| Formula | Space group | System | Method | Result | experiment |
|---|---|---|---|---|---|
| orthorhombic ordered CdSe0.6Te0.4 | Imm2 | +0.8% biaxial strain in the (010) plane | PBEsol+D3(BJ) | computed smallest direct gap 0.367 eV | CdSe0.6Te0.4 (hexagonal, P63mc): band gap 1.55 eV (film, optical absorption) |
| orthorhombic NbPt | Amm2 | -0.5% uniaxial strain along [001] | PET-MAD-S 1.6 (machine-learned potential) | volume 16.6 Å³/atom | - |